Computed values

## yttrium aluminum silicide (YAlSi) (No. 187), (10-11) surface plane
r2SCAN meta-GGA results
surface energy σ: 1.06 J/m²

## Mn3ScO6 (Ibca)
r2SCAN meta-GGA results
remark: the magnetic order is undecided
maximum atomic magnetic moment μ<sub>max</sub>: 3.22 Bohr magnetons
saturation magnetization: 0.00 T
min(E<sub>non</sub>-FM) − E<sub>FM</sub>: -16 meV per magnetic atom

## tin tantalum sulfide (SnTaS<sub>2</sub>) (No. 194)
r2SCAN+rVV10 results
cell volume per atom: 20.7 Å^3/atom
observed: volume = 20.49 Å³/atom (diffraction)

## lithium silver telluride (Li<sub>2</sub>Ag<sub>4</sub>Te<sub>3</sub>) (No. 164), (0001) surface plane
r2SCAN+D4 results
surface energy σ: 0.30 J/m²

## hafnium tin sulfide (HfSnS<sub>2</sub>) (No. 194)
r2SCAN+rVV10 results
mass density: 6.57 g/cc
energy above the convex hull of competing phases: 157 meV atom⁻¹
cohesive energy per atom: 5.27 eV per atom
DOS(E<sub>F</sub>): 0.32 per eV per atom

## AgCuHgSiTe<sub>4</sub> (No. 82), temperature: 600, bands: hse06, carriers: holes, doping: 19
AMSET without the carriers' screening of phonons (r2SCAN's bands fitted to HSE06's, with spin-orbit coupling) results
Seebeck coefficient calculated with AMSET at 600 K and a hole concentration of 10¹⁹ cm⁻³: 354 μV/K
p-type PF_max (AMSET, 600 K): 16.8 μW/(cm K²)
(S²σ)_max for hole doping along the highest-PF axis (AMSET, T = 600 K): 17.1 μW/(cm K²)
p-type power factor anisotropy at 600 K (AMSET, best-axis peak over worst-axis value at the same doping): 1.1
peak p-type ZT at 600 K with an assumed lattice thermal conductivity: 0.64

## K2HfO3 (Pmc21), (210) surface
r2SCAN meta-GGA results
remark: perhaps lowered by a distortion
surface energy σ: 0.59 J/m²

## NpNbO6 (R-3), element: O
harmonic phonons in HSE06 (as a correction to r2SCAN's) results
lowest ω<sub>opt</sub>(Γ) from HSE06 (< 0 if imaginary): 51 cm^-1
HSE06 hybrid-functional frequency of the top Gamma-point mode excluding the LO shift: 951 cm^-1
lowest phonon frequency at cell-doubling wavevectors (HSE06, negative if imaginary): -403 cm^-1
HSE06 imaginary soft-mode frequency (most negative value, 0 if none): -403 cm^-1
phonon ω<sub>max</sub> (HSE06): 951 cm^-1

## wurtzite CdS (P63mc)
r2SCAN meta-GGA results
cell volume per atom: 25.4 Å^3/atom
observed: volume = 25.12 Å³/atom (diffraction)

## O<sub>7</sub>P<sub>2</sub>V<sub>2</sub> (No. 14)
r2SCAN+U results
theoretical bandgap: 2.61 eV

## ZrWRe2N6 (C2221), no spin
r2SCAN meta-GGA results
cell volume per atom: 11.4 Å^3/atom

## lanthanum aluminum oxide (La<sub>3</sub>Al<sub>4</sub>O<sub>7</sub>) (No. 139)
r2SCAN meta-GGA results
hyperbolic bandwidth: 0.26 eV
chroma C*: 14
lightness in CIE L*a*b* colour space: 60
CIELAB red–green component: 2
yellowness (b*): 14
lowest plasma energy E<sub>p</sub> over electric-field directions: 0.74 eV

## B<sub>2</sub>NScZr (No. 160), spin-orbit: if heavy
phonons alone in r2SCAN, at 300 K results
resistivity due to electron-phonon scattering at room temperature: 18.64 micro-ohm cm
electron λ<sub>mfp</sub> (300 K, r2SCAN, any SOC correction applied): 17.2 nm

## SbScSe<sub>3</sub> (No. 176)
r2SCAN+rVV10 results
net magnetization: 0.00 Bohr magnetons per atom

## Ni<sub>7</sub>Pt intermetallic (No. 225), (110) surface plane
r2SCAN meta-GGA results
work function Φ: 4.58 eV

## thallium indium sulfide (TlIn<sub>2</sub>S<sub>4</sub>) (No. 227)
r2SCAN, from the Fermi surface results
⟨ħω_p⟩: 2.54 eV